DFT results

formula, symmetry, case, method, remark, result, experiment
PtPd3Ni2Si3, Amm2, "(010) surface, 21.2 Å film", PBE, -, DOS within ~0.2 eV of EF 0.266 states/eV per atom, -
L12 Ni₃Mn, "Pm3̄m, no. 221", -, PBEsol, -, DOS within ~0.2 eV of EF 1.063 states/eV per atom; spin polarization near EF 8.39 %; largest on-site spin moment 2.992 μ_B, "ordered moment = 3.18 μB (for Mn, ordered alloy, average Mn moment)"
AlNbO₄, "Cmc2₁, no. 36", -, PBEsol, -, density 4.285 g/cm^3; mean nearest-neighbour (NN) spacing 1.829 angstrom; a-axis length 3.591 angstrom; b-axis lattice constant 16.02 angstrom; c-axis length 4.955 angstrom; average distance from Nb to its 5 nearest neighbors 1.942 angstrom, -
Zr4CN3, C2/m, -, r²SCAN, -, DOS within ~0.2 eV of EF 0.280 states/eV per atom, -
PdSeS, P21/c, -, revTPSS, -, calculated max. energy gap near EF 0.247 eV; calculated HOMO-LUMO energy gap ΔEHL 0.247 eV, "PdSeS (alloy, Pbca): band gap = 0.65 eV"
WMoC, "Pna2₁, no. 33", -, optB88-vdW, -, DOS within ~0.4 eV of EF 0.533 states/eV per atom, -
TiTaC2, R-3m, "Cl substituting for C, 1 in 14", r²SCAN, -, substitution energy E_sub 2.00 eV, -
ordered Ga₀.₇₅Al₀.₂₅Sb, "P3m1, no. 156", "(112̄0) facet, 8.6 Å thick film", PET-OMAD-S (machine-learned potential), -, E_surf 0.50 J/m^2, -
Rb₃AuO₂, "R3̄c, no. 167", -, PBE+D3, -, calculated max. energy gap near EF 1.942 eV; calculated HOMO-LUMO energy gap ΔEHL 1.942 eV, -
AlCl₃, -, "Si_{Al} defect in a sheet, 1-in-8 replacement", PBE, -, net magnetic moment of the simulation cell (spin only) 1 μ_B; largest on-site spin moment 0.299 μ_B, -
LaPdGa₃, "I4̄m2, no. 119", "(100) facet, 8.5 Å thick film", vdW-DF-cx, doubtful: it includes the strain energy of another functional's geometry, E_surf 1.33 J/m^2, -
PNbO₄, "Pna2₁, no. 33", -, SevenNet-0 (machine-learned potential), -, V/N 13.7 Å³ per atom, -